DFT results

orthorhombic Al₄Ti (#71); DFT (PBE); a-axis length 2.999 Å; b-axis lattice constant 3.904 Å; c 14.04 Å; calculated density 3.148 g/cm3; nearest-neighbor distance averaged over all atoms 2.754 Å; closest atom–atom distance 2.735 Å
ZrHf3O8 (P-4m2); DFT (PBE); a-axis length 4.012 Å; c 10.63 Å
hexagonal NbSiC₂ (#186), Nb-site Ta (TaNb), substitution level 1/8; DFT (PBEsol); a-axis length 3.186 Å; c 11.04 Å; average distance from the dopant site to its 4 nearest neighbors 2.067 Å; per-atom volume change ΔV/V0 0.072 %
orthorhombic Ga₃In₃PAs₅ (#25), As-site S (SAs) (site 2 of 3), S doping level: 20%; DFT (r2SCAN); a-axis length 4.137 Å; b-axis lattice constant 12.65 Å; c 5.798 Å; average distance from the dopant site to its 4 nearest neighbors 2.566 Å; per-atom volume change ΔV/V0 0.837 %
MoSiC2 (P3m1), N substituting for C (next to 4 Mo), 1 in 16; DFT-LDA; a-axis length 3.077 Å; c 10.91 Å; average distance from the dopant site to its 4 nearest neighbors 1.955 Å; per-atom volume change ΔV/V0 -0.324 %
Rh2O3(II)-type In₂O₃; DFT (r2SCAN); a-axis length 7.975 Å; b-axis lattice constant 5.516 Å; c 5.611 Å; calculated density 7.471 g/cm3; nearest-neighbor distance averaged over all atoms 2.142 Å; closest atom–atom distance 2.135 Å [experiment: a = 7.929, b = 5.482, c = 5.59 Å (powder, on the paper's own axes); In2O3 (bcc, Ia-3): density 7.18 g/cm³]
HP3-SiS₂; DFT-LDA; a-axis length 5.371 Å; c 8.618 Å; calculated density 2.463 g/cm3; nearest-neighbor distance averaged over all atoms 2.129 Å; closest atom–atom distance 2.129 Å [experiment: a = 5.42, c = 8.718 Å (diffraction); SiS2 (orthorhombic, Ibam): density 2.04 g/cm³]
tetragonal Ga₄InAs₅ (#82); DFT (PBEsol); a-axis length 9.079 Å; c 5.748 Å; calculated density 5.386 g/cm3; nearest-neighbor distance averaged over all atoms 2.470 Å; mean bond length at the As site for 4-fold coordination 2.489 Å